Ni<sub>3</sub>Cu<sub>3</sub>Sn<sub>2</sub> in Amm2, (001) biaxial strain, ε = +3.6%
functional: PBEsol
density of electronic states g(E) within roughly 0.2 eV on either side of the Fermi level: 0.539 states/eV per atom
strain energy: 22.66 meV atom⁻¹
average in-plane normal stress (+ tensile, − compressive): 7.290 GPa

InScN2 in P-4m2, +1% biaxial strain in the (001) plane
functional: PBEsol
a-axis length: 3.535 Å
c-axis length: 4.773 Å
density: 5.229 g/cm^3
mean distance to the closest neighbouring atom: 2.114 Å
shortest In nearest-neighbour distance: 2.171 Å
distance from indium to the furthest atom in its first coordination sphere: 2.171 Å

Fe2CoPd in Pmmm
functional: EAM (force field)
compression modulus: 155 GPa

indium mononitride, [0001] axis strained by -1.5%, remaining dimensions unchanged
functional: HSEsol
remark: doubtful: the step to a band edge, which was taken from another method's bands, may not hold here
calculated bandgap energy: 0.8 eV
experiment: unstrained InN (wurtzite, P63mc): band gap = 0.69 eV (298 K)

ruthenarsenite (ruthenium monoarsenide)
functional: AM05
calculated bandgap energy: 0.0 eV

rock-salt germanium(II) selenide
functional: PBE
average volume per atom: 23 Å3/atom
experiment: GeSe (Pnma): volume = 22.57 Å³/atom (diffraction)

ordered InGa<sub>0.5</sub>Al<sub>0.5</sub>Se<sub>3</sub> in R3
functional: LDA
remark: doubtful
density of electronic states g(E) within roughly 0.2 eV on either side of the Fermi level: 0.016 states/eV per atom

Li<sub>5</sub>AgTe<sub>3</sub> in P-62m
functional: PET-OMAD-S (machine-learned potential)
lowest optical phonon frequency at Γ (imaginary shown as negative): -47.05 cm^-1